DFT results

Compound & Space group & System & Theory & Remark & Result & measured \\
\hline
CuWO$_{4}$ & P2$_{1}$ & - & r2SCAN & - & volume 11.4 Å³/atom & CuWO4 (P-1): volume = 11.02 Å³/atom (diffraction) \\
Sr$_{3}$Fe$_{2}$SiO$_{8}$ & Pmc2$_{1}$ & - & r2SCAN linear response, mean field & - & mean-field Néel temperature T_N from linear-response theory 1219 K & - \\
lithium aluminum diselenide (LiAlSe2) & Pna2_1 & - & r2SCAN & - & volume 23.3 Å³/atom & - \\
double perovskite LiBa$_{2}$ReO$_{6}$ & - & spin polarization neglected & r2SCAN & - & volume 13.4 Å³/atom & - \\
TlCu$_{2}$IBr$_{2}$ & Cmcm & - & r2SCAN & - & volume 28.8 Å³/atom & - \\
Ba2PbWO6 & R-3 & - & HSEsol & - & net magnetization 0.00 μB per atom & - \\
MnFeSe$_{2}$ & P4$_{2}$/nmc & - & r2SCAN+rVV10 & the magnetic order is undecided & net magnetization 0.00 μB per atom & - \\
Cs$_{2}$NaCuCl$_{6}$ & Fm$\bar{3}$m & - & r2SCAN+rVV10 & - & magnetisation μ$_{0M}$ 0.00 T & - \\
Sr$_{2}$CoO$_{4}$ & P2$_{1}$ & - & r2SCAN+U & - & formation energy from the elements -2.19 eV per atom & - \\
Mn$_{2}$NiN & I4/mmm & - & r2SCAN+rVV10 & - & net magnetization 0.00 μB per atom & - \\
CdMn$_{2}$O$_{4}$ & I4$_{1}$/a & - & r2SCAN & - & net magnetization 0.00 μB per atom & - \\
paradamite (Zn$_{2}$(AsO$_{4}$)(OH)) & - & - & r2SCAN+rVV10 & - & net magnetization 0.00 μB per atom & - \\
NaSbS$_{2}$ & P2$_{1}$/c & - & r2SCAN+rVV10 & - & volume 23.4 Å³/atom & NaSbS2 (P-1): volume = 23.95 Å³/atom (diffraction) \\
GdCo$_{3}$Al$_{2}$ & P6/mmm & - & r2SCAN & - & volume 14.8 Å³/atom & - \\
ErNiB$_{2}$ & Pnma & - & PBE & - & volume 11.5 Å³/atom & - \\
K$_{4}$HgAs$_{2}$ & R$\bar{3}$m & - & r2SCAN+rVV10 & - & net magnetization 0.00 μB per atom & - \\
NaGeB$_{3}$ & Amm2 & - & r2SCAN & - & formation energy from the elements -0.13 eV per atom & - \\
CaCo$_{3}$O$_{5}$ & Cmcm & - & r2SCAN & - & ρ 5.71 g/cm³; ΔE vs. competing phases 108 meV per atom; cohesive energy 5.05 eV per atom & - \\
AlN & - & - & HSE06 & - & computed smallest direct gap 5.60 eV & band gap = 6.2 eV (wurtzite, 300 K, direct) \\
KMnFe$_{4}$O$_{8}$ & C2/m & - & r2SCAN+U & - & largest atom-resolved magnetic moment 3.62 Bohr magnetons & - \\
VBO3 & C2/c & - & PBE & - & volume 8.9 Å³/atom & VBO3 (R-3c): volume = 8.64 Å³/atom (diffraction) \\
AgInSnSe$_{4}$ & I$\bar{4}$ & - & HSE06+D3 & - & volume 26.7 Å³/atom & - \\
AgNbF$_{6}$ & R$\bar{3}$ & - & r2SCAN & - & volume 16.1 Å³/atom & - \\
rhombohedral La$_{2}$CoMnO$_{6}$ & - & start: HSE06 & G₀W₀@HSE06 & - & bandgap from single-shot GW on top of HSE06 2.60 eV; minimum direct quasiparticle gap within a single spin channel (G_0W_0, HSE06 starting point) 3.39 eV; energy separation between spin-up and spin-down conduction band minima from one-shot GW on HSE06 0.46 eV; exchange splitting of the valence band maximum from G0W0 on top of HSE06 0.32 eV & - \\